Computed values

Mn3P4 (space group Immm)
functional: PBEsol
electronic DOS in a window of about ±0.2 eV centered on the Fermi energy: 0.574 states/eV per atom
spin polarization near the Fermi level: -0.07 %
highest spin magnetic moment among all atomic sites: 3.412 μB

iron digermanide (space group I4/mcm)
functional: PBEsol
electronic DOS in a window of about ±0.2 eV centered on the Fermi energy: 0.502 states/eV per atom
spin polarization near the Fermi level: -26.75 %
highest spin magnetic moment among all atomic sites: 1.163 μB
E_MCA (positive: easy axis, negative: easy plane): -0.142 meV per atom
magnetocrystalline anisotropy energy density (positive for an easy axis): -1.653 MJ/m³
orbital part of the moment on the most strongly magnetic element: 0.022 μB
experiment: ordered moment 1.2 μB (for Fe)

NaBeAs (space group P4/nmm)
functional: WC
theoretical smallest valence-to-conduction band gap at the same k-point: 1.490 eV

InAlS₂ (space group R-3m)
functional: PET-MAD-S 1.6 (machine-learned potential)
elastic stiffness c44: 18.19 GPa
Poisson's ratio (Voigt–Reuss–Hill average): 0.306
polycrystalline longitudinal elastic wave velocity vl: 4.971 km s⁻¹
transverse wave speed cT in a polycrystalline solid: 2.627 km s⁻¹
θD from elastic constants: 320.8 K

HgBaGe (space group P6₃/mmc), at the lattice parameters of BaHgSn
functional: HSE06
remark: doubtful
electronic DOS in a window of about ±0.2 eV centered on the Fermi energy: 0.041 states/eV per atom

oxammite (C₂H₁₀N₂O₅)
functional: rVV10
orientationally averaged effective hole mass (harmonic average): 4.369 m_0

Zn₃Pb₃SeTe₅ (space group P3m1)
functional: r2SCAN
density: 6.050 g/cc
mean nearest-neighbour (NN) spacing: 2.784 Å
cell parameter a: 4.321 Å
lattice constant c: 26.05 Å
⟨d⟩ from the Pb site to its 4 NNs: 3.157 Å

InFe₂ (space group P-3m1)
functional: PBEsol
electronic DOS in a window of about ±0.2 eV centered on the Fermi energy: 0.530 states/eV per atom
average vF: 4.789 10⁵ m/s
spin polarization near the Fermi level: -20.07 %
highest spin magnetic moment among all atomic sites: 2.396 μB

EuHCl (space group P4/nmm), +1% uniaxial strain along [110], other dimensions held
functional: PET-OMat-S (machine-learned potential)
energy relative to the unstrained structure: 0.456 meV per atom
applied uniaxial stress (σ > 0 for tension): 0.760 GPa

barium metaniobate (space group Pmma), +1.2% equibiaxial strain in (001)
functional: r2SCAN
cell parameter a: 10.63 Å
lattice constant b: 3.970 Å
lattice constant c: 6.108 Å
density: 5.399 g/cc
mean nearest-neighbour (NN) spacing: 2.057 Å
shortest bond length from Ba to its first coordination sphere: 2.814 Å
experiment: unstrained BaNb2O6 (phase not stated): density 5.44 g/cm³

CdBa₂Se₂F₂ (space group P-4m2), +2.4% shear, axes [100] and [001]
functional: HSE06
absorption edge at α = 10 μm⁻¹: 3.887 eV
optical reflectance for 589 nm light: 13.90 %
refractive index n (λ = 589 nm): 2.189
k at 589 nm: 0.000
refractive index n (λ = 193 nm): 2.213
k at 193 nm: 1.525

AlMg₃Ba₄ (space group P4/mmm)
functional: AM05
ΔHf: -0.03 eV/atom

BaGd2Se3 (space group P-3m1)
functional: PBEsol
remark: not the ground state
compression modulus: 62 GPa

Li3MoO3Cl3 (space group R3)
functional: TM
remark: doubtful: it includes the strain energy of another functional's geometry
ΔHf: -1.84 eV/atom

CN₂OSe₂ (space group P2₁2₁2₁), pressure: 1 GPa
functional: rev-vdW-DF2
cell volume per atom: 17.1 Å3/atom

Sb₃AuO₆ (space group P2/m)
functional: PBEsol
mean distance between the Sb site and its first-shell neighbors: 2.479 Å

Zn₂WZr₅ (space group I4/mmm)
functional: r2SCAN
cell volume per atom: 19.5 Å3/atom

Al₄Ru₅Nb (space group P4/mmm), pressure: 5 GPa
functional: r2SCAN
electronic DOS in a window of about ±0.2 eV centered on the Fermi energy: 0.572 states/eV per atom

ZrHf₃S₈ (space group R-3m)
functional: LDA
theoretical smallest valence-to-conduction band gap at the same k-point: 0.856 eV

Rh₂Cu₂WTa (space group Imm2)
functional: HSE06
electronic DOS in a window of about ±0.2 eV centered on the Fermi energy: 0.695 states/eV per atom

PdCo₂Fe₄Mn (space group I4/mmm)
functional: MACE-MPA-0 (machine-learned potential)
frequency of the lowest Γ-point optical mode (negative values denote imaginary frequencies): 61.63 1/cm

PbGe3Te4 (space group Pm-3m)
functional: r2SCAN
cell volume per atom: 29.0 Å3/atom

Nb₉Ta₂ (space group C2/m)
functional: r2SCAN
shortest bond length from Nb to its first coordination sphere: 2.829 Å
maximum distance from Nb to its first-shell neighbors: 2.888 Å

Al₂Ga₃InN₆ (space group C222)
functional: PET-OMAD-S (machine-learned potential)
cell volume per atom: 11.7 Å3/atom

NiCo₄Fe (space group P6/mmm)
functional: PET-OMat-S (machine-learned potential)
elastic stiffness c44: 31.13 GPa
Poisson's ratio (Voigt–Reuss–Hill average): 0.347
polycrystalline longitudinal elastic wave velocity vl: 5.535 km s⁻¹
transverse wave speed cT in a polycrystalline solid: 2.682 km s⁻¹
θD from elastic constants: 401.7 K

Zr₃GeAs (space group Cmcm)
functional: PBEsol
compression modulus: 120 GPa

elemental fluorine (space group I4/m), pressure: 4 GPa
functional: vdW-DF-cx
electron effective mass m*: 2.53 m_0

Pt₄Co (space group I4/mmm), spins antiparallel between neighbouring (001) planes
functional: r2SCAN
electronic DOS in a window of about ±0.4 eV centered on the Fermi energy: 1.122 states/eV per atom
highest spin magnetic moment among all atomic sites: 2.190 μB

Zn₄Ca₂S₅Te (space group P3)
functional: evGW0@r2SCAN
theoretical smallest valence-to-conduction band gap at the same k-point: 3.554 eV

AuCoTi₄ (space group P4/mmm)
functional: MACE-MPA-0 (machine-learned potential)
remark: without LO-TO splitting
highest phonon wavenumber at q = 0 (without LO–TO splitting): 299 1/cm

C₁₀H₄Br₂N₄S₄ (space group P2₁/c), pressure: 2 GPa
functional: r2SCAN+D3(BJ)
frequency of the lowest Γ-point optical mode (negative values denote imaginary frequencies): 39.79 1/cm

Ga₃W₂ (space group P-1)
functional: r2SCAN
ΔHf: 0.16 eV/atom